Calculated properties

Formula	Symmetry	Case	Theory	Remark	Result	measured
MoSe₂	-	sheet, biaxial in-plane strain ε = +2%	r²SCAN	-	lowest optical phonon at the zone centre (negative if imaginary) 163.8 cm⁻¹	-
TlGaSe2	-	sheet	GGA-PBE	doubtful	ionization energy 5.3 eV	-
BaZrO2Cl2	P4mm	at 16 GPa	GLLB-SC	-	mean electron effective mass 0.81 m_e	-
rutile VO₂	P4₂/mnm	(110)-plane biaxial strain: -1.2%	LDA	-	net magnetic moment 0.3 μB/atom	-
PtCoSi₂	P4/mmm	-	r²SCAN	doubtful: it includes the strain energy of another functional's geometry	formation energy -0.2 eV/atom	-
SiC	P3m1	+1.12% shear strain between [0001] and [1-100]	LDA	-	energy relative to the unstrained cell 0.649 meV/atom; shear stress 1.835 GPa	-
zinc-blende ZnSe	-	-	GW (G₀W₀@PBEsol)	-	calculated smallest direct gap 2.311 eV	band gap = 2.82 eV
BaFe₂NbO₆	R3	-	SevenNet-0 (machine-learned potential)	-	volume 13 Å³/atom	-
Mg₄ZrSnO₈	F-43m	-	MACE-MPA-0 (machine-learned potential)	-	formation energy -2.7 eV/atom	-
Ga₂AlN₃	P3m1	-	GGA-PBE	-	lowest optical phonon at the zone centre (negative if imaginary) 122.5 cm⁻¹; mean electronic relative permittivity 5.486	-
Li₂O	Pn-3m	-	vdW-DF-cx	without LO-TO splitting	highest zone-center phonon frequency 738 cm-1	Li2O (antifluorite, Fm-3m): highest zone-centre phonon = 520 cm⁻¹ (powder, Raman spectroscopy)
GaCu2InO4	P2/m	-	GGA-PBE	-	shear modulus (Hill average) 44.85 GPa; Young's modulus (Hill average) 120.8 GPa; Poisson's ratio (Hill average) 0.347; longitudinal speed of sound in a polycrystal 5.615 km/s; transverse speed of sound in a polycrystal 2.716 km/s	-
AlNbO4	Pbcn	-2.4% biaxial strain in the (001) plane	r²SCAN	-	mean electron effective mass 1.20 m_e	-
Tl₂Pb₂CrO₆	I4/mmm	fixed Tl₂Pb₂CuO₆ cell	PBE+rVV10L+U	-	net magnetic moment 0.2 μB/atom	-
FeCo₃	Cmmm	-	GGA-PBEsol	-	formation energy 0.0 eV/atom	-
In2AlAs3	Cc	+2% biaxial strain in the (010) plane, other dimensions held	GGA-PBEsol	-	energy relative to the unstrained cell 9.036 meV/atom; mean in-plane stress, positive in tension 2.658 GPa	-
Al7N2P3As2	Imm2	-	PET-OMat-S (machine-learned potential)	-	volume 18 Å³/atom	-
PbSn₄Te₅	I4/mmm	(100)-plane biaxial strain: +1%	r²SCAN	-	energy relative to the unstrained cell 1.750 meV/atom; mean in-plane stress, positive in tension 0.850 GPa	-
MnPtFe₆	P4/mmm	-	GGA-PBEsol	doubtful	calculated band gap 0.0 eV	-
TaMoW2CN3	P3m1	-	GGA-PBE	-	density of states at the Fermi level 0.311 states/eV per atom	-
Ga₅B₂N₇	R3m	-	PET-OMat-S (machine-learned potential)	-	shear modulus (Hill average) 38.80 GPa; Young's modulus (Hill average) 109.2 GPa; elastic constant C11 234.5 GPa; elastic constant C12 231.6 GPa; elastic constant C13 91.47 GPa; elastic constant C33 492.5 GPa	-
MnVBi2	P-3m1	-	GGA-PBEsol	-	density of states within about 0.2 eV of the Fermi level 0.966 states/eV per atom; mean Fermi velocity 2.630 10⁵ m/s; spin polarisation near the Fermi level 45.91 %; largest spin moment on one atom 3.421 μB	-
Cu₃CSe	Pmmm	+1.5% uniaxial deformation along [100], cell otherwise fixed	GGA-PBE	-	density of states within about 0.2 eV of the Fermi level 0.810 states/eV per atom; energy relative to the unstrained cell 1.149 meV/atom; uniaxial stress, positive in tension 1.623 GPa	-
NbMoO₅	I4mm	-	CHGNet 0.3.0 (machine-learned potential)	without LO-TO splitting	highest zone-center phonon frequency 888 cm-1	-
cubic SrTiO₃	-	ε_[110] = +2%, uniaxial	GGA-PBEsol	-	calculated smallest direct gap 2.080 eV	unstrained SrTiO3 (cubic perovskite, Pm-3m): smallest direct gap = 3.77 eV (single crystal, 300 K, spectroscopic ellipsometry)
Eu₄PdSn	F-43m	-	PBE+U	-	formation energy -0.5 eV/atom	-
WNbVSi6	P2	-1.6% uniaxial strain along [001]	GGA-PBE	-	volume 14 Å³/atom	-
ordered GaP₀.₂As₀.₈	I-4	(001)-plane biaxial strain: -1.5%	PET-OMat-S (machine-learned potential)	-	volume 23 Å³/atom	-
BaVSe₃	P6₃/mmc	FM ordering	LDA	-	density of states within about 0.2 eV of the Fermi level 0.850 states/eV per atom; spin polarisation near the Fermi level 70.68 %; largest spin moment on one atom 0.810 μB	-
BaPbTeSe	R3m	ε_[0001] = +0.5%, uniaxial	GGA-PBE	-	volume 37 Å³/atom	-
BaCaFeNbO₆	F-43m	fixed SrCaFeNbO₆ cell	GGA-PBE	-	largest spin moment on one atom 2.467 μB	-
CuAu-ordered InGaSb2	P-4m2	-	rev-vdW-DF2	-	calculated band gap 0.0 eV	Ga0.5In0.5Sb (alloy, F-43m): band gap = 0.43 eV